First-principles data

| crystal | space group | functional | volume [Å³/atom] | expt. |
|---|---|---|---|---|
| rhombohedral Si<sub>7</sub>C | R3 | LDA | 15.3 | - |
| orthorhombic diindium pentatelluride | Cmc2<sub>1</sub> | PBE+D3(BJ) | 33.5 | In2Te5 (C2/c): volume = 35.19 Å³/atom (diffraction) |
| orthorhombic TiBe | Imma | PET-OMat-S (machine-learned potential) | 12.7 | - |
| antifluorite potassium hexachloroplatinate(IV) | Fm-3m | PBEsol | 25.4 | volume = 25.18 Å³/atom (98 K, diffraction) |
| rhombohedral K<sub>2</sub>HN | R3m | PBE | 21.6 | - |
| orthorhombic ZrHf<sub>2</sub>O<sub>6</sub> | C222 | SevenNet-l3i5 (machine-learned potential) | 25.5 | - |
| Ge2Sb2Se5 | P-3m1 | LDA | 23.6 | - |
| TiSiN2O | Cc | PBEsol | 14.1 | - |
| Ga2SbBi | R3m | PET-OMat-S (machine-learned potential) | 31.9 | - |
| monoclinic Li<sub>3</sub>PSeS<sub>3</sub> | Cm | LDA | 19.0 | - |
| Ta2CP | P4/mmm | LDA | 13.2 | - |
| MgZnIn4S8 | F-43m | PBE | 22.6 | - |
| monoclinic AlNi<sub>5</sub> | C2/m | MEAM (force field) | 11.3 | - |
| tetragonal AlB<sub>2</sub>N<sub>3</sub> | I-4m2 | PBEsol | 7.3 | - |
| monoclinic RuCoGeSi | P2<sub>1</sub> | PBEsol | 12.5 | - |
| orthorhombic ordered In<sub>0.25</sub>Ga<sub>0.75</sub>As | Amm2 | GFN1-xTB (tight binding) | 24.3 | - |
| face-centered cubic aluminum | - | LDA | 15.8 | volume = 16.41 Å³/atom (diffraction) |
| triclinic ordered Li<sub>2</sub>GeSe<sub>2.5</sub>S<sub>0.5</sub> | P1 | PBE | 23.7 | - |
| trigonal Co<sub>2</sub>NiSi<sub>6</sub> | P-3m1 | r2SCAN+rVV10 | 12.5 | - |
| Ga3Al2P4As | R3m | SevenNet-l3i5 (machine-learned potential) | 21.3 | - |
| orthorhombic InPbI<sub>3</sub> | Cmcm | AM05 | 40.8 | - |
| Hf2AsO2Br | P21 | MACE-MPA-0+D3(BJ) (machine-learned potential) | 16.2 | - |
| rock-salt MgS | Fm-3m | PET-OMAD-S (machine-learned potential) | 17.4 | volume = 17.61 Å³/atom (diffraction) |
| chalcopyrite cadmium silicon arsenide | I-42d | LDA | 23.2 | - |